At the PBE level, a 2D slab of MoCrPb2Te6 shows an average nearest-neighbor distance of 2.801 Å, a thickness t measured between outermost atomic centres of 3.586 Å, a lattice parameter along the a axis of 7.045 Å and a mean Pb-site bond distance (CN = 4) of 3.167 Å. At the rev-vdW-DF2 level, GeF2 (P212121) (+4.5% uniaxial strain along [001]) shows a lattice parameter along the a axis of 4.536 Å, a b-axis length of 5.142 Å, a length of lattice vector c of 8.314 Å, a ρ_calc of 3.789 g/cc, an average nearest-neighbor distance of 1.902 Å and a min. F–1NN distance of 1.893 Å. Measurements on GeF2 (P212121) find a = 4.682, b = 5.158, c = 8.312 Å (diffraction, on the paper's own axes). Measurements on unstrained GeF2 (orthorhombic, P212121) find a density of 3.64 g/cm³ (298 K). According to PBE, Al8C3Si3 (Cm) (-2% biaxial strain in the (001) plane) has a mean density of states in a window of roughly ±0.4 eV centred on EF of 0.194 states/eV per atom and an average in-plane stress (tensile positive) of -3.999 GPa. According to PBEsol, TaNa2NO6 (R32) has an average volume per atom of 14.4 A^3/atom.